Q: What does LDA give for the (11-20) surface of trimagnesium diphosphide [P-3m1, #164] (12.4 Å thick film)?
A: The computed band gap is 0.85 eV.
Experiment gives bulk Mg3P2 (Ia-3) a band gap of 1.6 eV (approximate value).

Task: estimate the PBE+D3(BJ) result for a sheet of BiTeCl [P63mc] (2 layers).
Answer: computed band gap 1.06 eV
In experiments on BiTeCl (P63mc), the band gap is 0.77 eV (an absorption edge that doping may raise slightly, at 5 K, by infrared transmission, on thin flakes).

Task: estimate the GW (G₀W₀@PBE) result for phosphorus(III) iodide [R-3, #148].
Answer: computed band gap 2.74 eV

Q: What does HSE06@PBE give for InGaN2 [P3m1, #156]?
A: The computed band gap is 1.36 eV.
In the lab, In0.5Ga0.5N (alloy, wurtzite, P63mc) shows a band gap of 1.75 eV (film, 295 K, optical absorption).

Task: estimate the LDA (VWN) result for the (110) surface of antifluorite dilithium sulfide [Fm-3m, #225] (6.0 Å thick film).
Answer: computed band gap 3.02 eV

Q: What does RPBE give for the (100) surface of HfTiCu2Ge2 [I4mm, #107] (7.4 Å thick film)?
A: The computed band gap is 0.00 eV.

Task: estimate the HSE06 result for Y2Sc2HfZrO10 [Cm].
Answer: computed band gap 6.19 eV

Task: estimate the r2SCAN+D3(BJ)-ATM result for WMoSe4 [Pmmn].
Answer: computed band gap 1.07 eV
When Mo0.5W0.5Se2 (monolayer, P63/mmc) is measured, the optical gap is 1.63 eV (monolayer, 12 K, photoluminescence).

Task: estimate the PBE result for the (100) surface of In4S5Se [C2, #5] (14.6 Å thick film).
Answer: computed band gap 0.51 eV

Task: estimate the PBE result for a sheet of TaAsCl [R3m] (1 layer).
Answer: computed band gap 0.00 eV

Q: What does PBEsol give for Ta3Ge4Si2 [C2, #5]?
A: The computed band gap is 0.00 eV.

Task: estimate the PBE0@PBE result for the (110) surface of B1 strontium monosulfide (12.9 Å thick film).
Answer: computed band gap 3.85 eV
As measured, bulk SrS (Fm-3m) has a band gap of 4.1 eV (298 K).

Task: estimate the HSE03 result for Hf2Sn2Se3S5 [Cm, #8] (remark: doubtful: the step to a band edge, which was taken from another method's bands, may not hold here).
Answer: computed band gap 0.00 eV

Task: estimate the B3LYP result for SiGeN2O [P21, #4].
Answer: computed band gap 5.71 eV

Q: What does HSE06@PBE give for KNaTa2O6 [R3, #146]?
A: The computed band gap is 6.39 eV.

Q: What does r²SCAN give for BeCd4Se2Te3 [Cm]?
A: The computed band gap is 1.09 eV.

Task: estimate the HSE06@PBE result for the (100) surface of Ag2InAlSe4 [I-4, #82] (12.0 Å thick film).
Answer: computed band gap 1.29 eV

Q: What does PBEsol+D3(BJ) give for brucite-type H2CdO2?
A: The computed band gap is 1.52 eV.
As measured, H2CdO2 (P-3m1) has a band gap of 4.45 eV (nanostructure, 40 nm, optical absorption).

Q: What does HSE06 give for GaAl3PSb3 [Cm, #8]?
A: The computed band gap is 1.15 eV.

Task: estimate the RPBE result for the (110) surface of Ti2CoAl3 [P4mm, #99] (8.2 Å thick film).
Answer: computed band gap 0.00 eV

Task: estimate the HSE06 result for Ca3GeO [Imma, #74].
Answer: computed band gap 0.63 eV
Measurements on it find a band gap of 0.8 eV (powder, diffuse reflectance).

Q: What does PBEsol give for the (111) surface of tellurium [Pm-3m, #221] (14.5 Å thick film)?
A: The computed band gap is 0.00 eV.
As measured, bulk Te (hexagonal, P3121) has a band gap of 0.34 eV.

Q: What does HSE06@PBE give for Na2CdSnTe4 [I-42m, #121]?
A: The computed band gap is 0.85 eV.

Q: What does PBE0@PBE give for the (10-10) surface of 2H-carborundum (hydrogen-terminated film, 8.0 Å thick)?
A: The computed band gap is 4.61 eV.
Experiment gives bulk SiC (2H, P63mc) a band gap of 3.3 eV.